{"compound": "CoCuSi2", "space_group": "Pmn21", "method": "PBEsol", "mean density of states in a window of roughly ±0.2 eV centred on EF [states/eV per atom]": 0.385}
{"compound": "AlAs₂B₃N₂", "space_group": "Pmm2, #25", "system": "using the AlB₃N₂P₂ cell parameters", "method": "r2SCAN", "calculated lowest direct band-gap energy E_dir [eV]": 1.095}
{"compound": "M'-yttrium tantalate", "method": "PBE", "ΔHf [eV/atom]": -3.3, "lab value": "formation enthalpy = -2067 kJ/mol (M' monoclinic, powder, 298 K, oxide melt solution calorimetry with literature oxide enthalpies)"}
{"compound": "Al₇In₂Ni₆", "space_group": "R3, #146", "system": "+2.4% [11̄00] uniaxial strain, lateral dimensions fixed", "method": "PBE", "average distance from each atom to its closest neighbor [Å]": 2.465, "shortest Ni nearest-neighbour distance [Å]": 2.425, "maximum first-shell bond length around nickel [Å]": 2.878}
{"compound": "TaVSe5", "space_group": "I4mm", "system": "at 4 GPa", "method": "PBEsol", "change in cell volume [%]": -9.230}
{"compound": "Al₃As₅Ga₃P", "space_group": "P3m1, #156", "method": "PET-OMat-S+D3(BJ) (machine-learned potential)", "second-order elastic constant C44 [GPa]": 36.42, "Poisson's ratio from the Hill-averaged bulk and shear moduli": 0.260, "Vickers hardness predicted by an empirical model [GPa]": 6.221, "longitudinal sound velocity vl (polycrystalline) [km/s]": 5.434, "polycrystalline transverse sound velocity [km/s]": 3.096, "θD from the mean sound velocity [K]": 363.4}
{"compound": "NiAs-type MoN", "space_group": "P63/mmc", "system": "-2% biaxial strain in the (0001) plane", "method": "PBEsol", "lattice parameter along the a axis [Å]": 2.773, "lattice parameter c [Å]": 5.713, "theoretical density [g/cm^3]": 9.601, "average distance from each atom to its closest neighbor [Å]": 2.145, "shortest N nearest-neighbour distance [Å]": 2.145, "maximum first-shell bond length around nitrogen [Å]": 2.145, "lab value": "unstrained MoN (hexagonal): density = 9.18 g/cm³ (theoretical density)"}
{"compound": "indium arsenide", "system": "+1.2% (111) biaxial strain", "method": "GFN1-xTB (tight binding)", "elastic strain energy [meV atom⁻¹]": 1.887, "mean biaxial stress (tension positive) [GPa]": 0.911}